Computed values

compound; symmetry; case; method; remark; result; experiment
α-Ge3N4; -; -; r2SCAN; doubtful; hole mass (harmonic mean over directions) 1.363 m_e; -
antifluorite Mg2Ge; Fm-3m, cubic; on the lattice of Mg2Si; r2SCAN; -; "mean distance to the nearest neighbour 2.740 Å; mean distance from the Ge site to its 8 nearest neighbours 2.740 Å"; -
Ge1 Mg1 O2; P4mm, tetragonal; -; PBE0@PBE; -; theoretical smallest direct gap 3.695 eV; -
Hg1 Te1; F-43m, cubic; -; r2SCAN; without LO-TO splitting; top optical phonon 102 cm-1; Hg1 Te1 (zinc blende, F-43m): highest zone-centre phonon 116 cm⁻¹ (film, 1.5 K, resonant Raman scattering)
GdGaO3; R-3c; -; PBE; -; net moment 1.40 μB/atom; -
Nb1 O8 Ti2 W1; Immm, orthorhombic; -; LDA; -; density of states within about 0.4 eV of the Fermi level 0.495 states/eV per atom; -
cubic perovskite LaAlO3; -; -; HSE06@PBE; -; theoretical band gap 5.18 eV; LaAlO3 (R-3c): band gap 5.6 eV (single crystal, optical measurement)
Li2TaVO6; R-3; -; PBE; -; "density 5.618 g/cm³; mean distance to the nearest neighbour 1.919 Å; lattice constant a 5.076 Å; lattice constant c 13.58 Å; mean distance from the V site to its 6 nearest neighbours 1.886 Å"; -
wurtzite CdTe; -; -; PBEsol; doubtful; static permittivity 11.4; CdTe (zincblende, F-43m): static permittivity 10.2 (300 K)
Mo4 S4 Se1 Te3; Pm, monoclinic; -; PBE0@PBE; -; theoretical smallest direct gap 2.275 eV; -
As2 Cl2 Cr1 V1; P-6m2, hexagonal; -1% uniaxial strain along [11-20]; rev-vdW-DF2; doubtful; "lattice constant c 26.55 Å; density 5.023 g/cm³; mean distance to the nearest neighbour 2.424 Å; shortest distance from Cl to its first shell of neighbours 2.303 Å; longest distance from Cl to its first shell of neighbours 2.394 Å; mean transverse strain 0.339 %"; -
P3 S1 Se2; P-3m1, trigonal; -; PET-MAD-S 1.6 (machine-learned potential); without LO-TO splitting; top optical phonon 253 cm-1; -
Hf1 O9 Pb3 Ti2; P4mm, tetragonal; -; SevenNet-0 (machine-learned potential); doubtful: it relaxed to a cell whose proportions differ from the given one's by over 8%; lowest optical phonon at the zone centre (negative if imaginary) 30.19 cm⁻¹; -
AuScI4; C2/m; at 3 GPa; PBE+D3(BJ); -; "lattice constant a 13.02 Å; lattice constant b 4.041 Å; lattice constant c 7.084 Å; density 6.761 g/cm³; mean distance to the nearest neighbour 2.865 Å"; -
Al1 In1 O3; R3m, rhombohedral; -; vdW-DF2; -; "elastic constant C33 273.2 GPa; elastic constant C44 94.56 GPa; Poisson's ratio (Hill average) 0.277; longitudinal speed of sound in a polycrystal 7.106 km/s; transverse speed of sound in a polycrystal 3.949 km/s; elastic Debye temperature 573.4 K"; -
I6 Na2 Pb1 Sn1; P4/mmm, tetragonal; -; GW (G0W0 from PBE); -; theoretical smallest direct gap 0.987 eV; -
Hf1 O2 S3 Se1 Zr1; -; two-dimensional crystal, -2% biaxial strain in its plane; PBE; -; mean electron mass 0.81 m_e; -
Al2PAs; R3m; -; PET-OMAD-S (machine-learned potential); -; volume 21.6 Å³/atom; -
ZrTiN2; P4/mmm; +2.25% biaxial strain in the (100) plane, other dimensions held; vdW-DF2; -; "density of states within about 0.2 eV of the Fermi level 0.461 states/eV per atom; mean Fermi velocity 6.607 10⁵ m/s"; -
Ba1 O6 Sr1 Ti2; Fm-3m, cubic; -4.5% uniaxial strain along [111], other dimensions held; PBEsol; -; theoretical smallest direct gap 1.704 eV; Ba1 O6 Sr1 Ti2 (alloy, Pm-3m): smallest direct gap 3.96 eV (film, optical transmittance)
Ge3Si5; Pmm2; +2% biaxial strain in the (001) plane; Tersoff (force field); without LO-TO splitting; top optical phonon 504 cm-1; -
Pt2 Se6 Sn1; -; two-dimensional crystal, +1% biaxial strain in its plane; PET-MAD-S 1.6 (machine-learned potential); -; "energy relative to the unstrained cell 2.232 meV/atom; mean in-plane stress, positive in tension 0.860 N/m"; -
B20 NiSi; P213; +2.4% uniaxial strain along [001]; optB88-vdW; -; density of states within about 0.2 eV of the Fermi level 0.322 states/eV per atom; -
Au3Ge; Fm-3m; at 15 GPa; PBEsol; -; "density of states within about 0.2 eV of the Fermi level 0.160 states/eV per atom; mean Fermi velocity 13.05 10⁵ m/s; elastic constant C11 217.0 GPa; elastic constant C12 218.7 GPa; elastic constant C44 46.19 GPa"; -
Au1 Cu1 Sn8; C222, orthorhombic; -0.5% uniaxial strain along [010]; PBE; doubtful: the k-mesh, or the interpolation on it, may be too coarse; "lattice constant a 6.666 Å; lattice constant c 6.541 Å; density 7.904 g/cm³; mean distance to the nearest neighbour 2.821 Å; shortest distance from Sn to its first shell of neighbours 2.802 Å; longest distance from Sn to its first shell of neighbours 3.121 Å"; -
Cd3 Se1 Te2; I-4m2, tetragonal; -3.6% uniaxial strain along [100]; HSE06@PBE; -; theoretical smallest direct gap 1.131 eV; -
Cr3 La2 Na2 O10; Immm, orthorhombic; -; r2SCAN; -; net moment 0.35 μB/atom; -
Ga3 P2 Sb1; P3m1, trigonal; -; PET-OMat-S (machine-learned potential); without LO-TO splitting; top optical phonon 344 cm-1; Ga3 P2 Sb1 (alloy, F-43m): highest zone-centre phonon 335 cm⁻¹ (film, Raman scattering)
Ti2PdCoSi4; Pm; at 3 GPa; optB88-vdW; -; density of states within about 0.2 eV of the Fermi level 0.504 states/eV per atom; -
alpha2-Ti3Ga; -; +1.5% biaxial strain in the (0001) plane; PBE; without LO-TO splitting; top optical phonon 264 cm-1; -
TiO2(B); C2/m, monoclinic; -; PBE; -; hole mass (harmonic mean over directions) 3.767 m_e; TiO2 (anatase, I41/amd): hole mass 0.8 m_e (298 K)
Ag2PdPbO4; I-4m2; -; PBEsol; -; volume 13.4 Å³/atom; -